DFT results

NaMoSeS (space group P-1)
functional: r²SCAN+rVV10
net magnetic moment μ: 0.0 Bohr magnetons per atom

Ru2Nb3O10 (102) surface (space group P4_2/mnm)
functional: r2SCAN
workfunction: 5.7 eV

Y2PtSi6 (111) surface (space group Cmce)
functional: r2SCAN
surface energy γ: 1.4 J/m2

zinc-blende lanthanum nitride
functional: r2SCAN
density: 5.78 g cm⁻³
formation energy with respect to competing phases: 92 meV per atom
E_coh: 5.80 eV per atom
measured: LaN (Fm-3m): cohesive energy 6.26 eV per atom; LaN (cubic, Fm-3m): density 6.73 g/cm³ (298 K)

TiPt6Sn (space group P4/mmm)
functional: r2SCAN
shear modulus μ: 79 GPa
Young's modulus: 214 GPa

SrHf2N3 (space group C2/m)
functional: r2SCAN
formation energy from the elements: -1.6 eV per atom

Ga5B3P8 (space group P-4)
functional: r²SCAN+rVV10
mean atomic volume: 16 A^3/atom

Pr3SbSe3 (space group R3c)
functional: r²SCAN+rVV10
density: 6.83 g cm⁻³
formation energy with respect to competing phases: 24 meV per atom

SnGe7 (space group P-43m)
functional: r2SCAN
density: 5.35 g cm⁻³
formation energy with respect to competing phases: 35 meV per atom
E_coh: 3.77 eV per atom
electronic density of states at the Fermi level N(E_F): 0.01 per eV per atom

UTaO5 (space group Pbcm)
functional: r²SCAN+U
net magnetic moment μ: 0.0 Bohr magnetons per atom

Ce4NiSb4 (space group I-42m)
functional: LDA
density: 7.53 g cm⁻³
formation energy with respect to competing phases: 15 meV per atom
electronic density of states at the Fermi level N(E_F): 2.76 per eV per atom

W4AlC3 (space group P6_3/mmc)
functional: r2SCAN
mean atomic volume: 12 A^3/atom

Ni4Cd2Ga3 (space group I4/mmm)
functional: r2SCAN
formation energy from the elements: -0.3 eV per atom

kyawthuite (bismuth antimonate)
functional: HSE06
mean atomic volume: 13 A^3/atom
measured: volume 12.86 Å³/atom (293 K, diffraction)

GdH9C6O9 (space group P2_1)
functional: HSE06
calculated bandgap energy: 6.4 eV

CsSc17Hf5Se24S12 (space group P1)
functional: r²SCAN+rVV10
K_0: 51 GPa